When mercury chromite [I4₁/amd] is calculated with DFT-PBEsol, the magnetization M is 0.00 μ_B/atom. We ran DFT-PBEsol on TiRu₆Ge₆ [P6/mmm] and found that its magnetization M is 0.09 μ_B/atom. When Gd₂AgZn [P4/mmm] is calculated with DFT-HSE06, the magnetization M is 3.83 μ_B/atom. When LiLa₂FeO₆ [R3̄] (+1.5% uniaxial strain along [0001], other dimensions held) is calculated with DFT-r2SCAN (remark: not the ground state), the magnetization M is 0.30 μ_B/atom. When AlB2-type chromium diboride [P6/mmm] (-1% uniaxial strain along [0001]) is calculated with DFT (LDA), the magnetization M is 0.00 μ_B/atom. We ran DFT-r2SCAN on Co₉AgCu₂ [P1̄] (P-1 order with 50% unlike pairs) and found that its magnetization M is 1.41 μ_B/atom. We ran r2SCAN+rVV10 on HfZrV₂S₄Se₄ [C2/m] and found that its magnetization M is 0.18 μ_B/atom. When Ti₃NbO₈ [Cmmm] is calculated with MGGAC, the magnetization M is 0.08 μ_B/atom. When triple perovskite barium cobalt niobate (+2.25% shear strain between [0001] and [11-20]) is calculated with DFT-r2SCAN, the magnetization M is 0.20 μ_B/atom. As measured, unstrained Ba3CoNb2O9 (P-3m1) has a saturation moment per atom of 0.1 μB (powder, in a saturating field, 0.5 K, SQUID magnetometry). When Au₅CoNi₂ [I4/mmm] is calculated with MS2, the magnetization M is 0.43 μ_B/atom. When TiMnPd₆ [P4/mmm] (at 10 GPa) is calculated with DFT-PBEsol, the magnetization M is 0.52 μ_B/atom. We ran DFT (LDA) on V₄S₂Te₃Se₃ [Pm] and found that its magnetization M is 0.23 μ_B/atom. When RuNi₂Cu₅ [C2/m] is calculated with DFT-PBEsol, the magnetization M is 0.18 μ_B/atom. We ran DFT-r2SCAN on Fe₃Sn [P6₃/mmc] (+1% biaxial strain in the (10-10) plane, other dimensions held) and found that its magnetization M is 2.01 μ_B/atom. In experiments on Fe3Sn (P63/mmc), the net moment is 1.7 μB/atom (at 2 K, by SQUID magnetometry, on a single crystal). We ran r2SCAN+SOC on NiAs-type chromous sulfide (on the lattice of TiS) and found that its magnetization M is 1.80 μ_B/atom. When WC-type vanadium(IV) carbide is calculated with DFT-r2SCAN, the magnetization M is 0.41 μ_B/atom. We ran rev-vdW-DF2 on Fe₂ClI₅ [Amm2] and found that its magnetization M is 0.99 μ_B/atom. We ran BEEF-vdW on Zr₂TiVS₈ [P3̄m1] and found that its magnetization M is 0.08 μ_B/atom. When a sheet of FeCl3 is calculated with r2SCAN+rVV10 (remark: not the ground state), the magnetization M is 1.25 μ_B/atom. When vanadium(IV) oxide [Pa3̄] (on the lattice of SnO2) is calculated with DFT-HSE06, the magnetization M is 0.33 μ_B/atom. When VCo6Ge [P4/mmm] (-0.5% biaxial strain in the (001) plane) is calculated with DFT-r2SCAN (remark: doubtful), the magnetization M is 0.81 μ_B/atom. When ZrTiMoO₆ [Cm] (on the lattice of HfZrMoO6) is calculated with DFT-r2SCAN, the magnetization M is 0.22 μ_B/atom. When UCu2P2O10 [C2/m] (+3% biaxial strain in the (010) plane, other dimensions held) is calculated with DFT-r2SCAN, the magnetization M is 0.00 μ_B/atom. We ran DFT-r2SCAN on Cs₂Fe₃SnF₁₂ [R3̄m] and found that its magnetization M is 0.67 μ_B/atom. We ran rMS-RPBEl on W₂VSnS₈ [P3m1] and found that its magnetization M is 0.09 μ_B/atom. When PtCo₂PdNi₄ [Pmmm] (+0.5% uniaxial strain along [100]) is calculated with DFT-r2SCAN (remark: doubtful: the cells may be in different spin or electronic states, so their differences needn't come from the stated change), the magnetization M is 0.97 μ_B/atom. When NpPSe [P4/nmm] is calculated with DFT-HSE06, the magnetization M is 1.14 μ_B/atom. When Bi₂RuAlO₆ [R3̄] is calculated with DFT-r2SCAN, the magnetization M is 0.10 μ_B/atom. We ran DFT-HSE06 on Hf2TiO5 [Cmc21] and found that its magnetization M is 0.25 μ_B/atom. We ran HISS on SrCu2NiF8 [P2/m] (remark: not the ground state) and found that its magnetization M is 0.33 μ_B/atom. We ran DFT-r2SCAN on Mo₄Rh₈Co₃Ru [Cm] and found that its magnetization M is 0.27 μ_B/atom. When FeSnPb [Ima2] (spins alternating (110) planes) is calculated with rMS-RPBEl, the magnetization M is 0.00 μ_B/atom.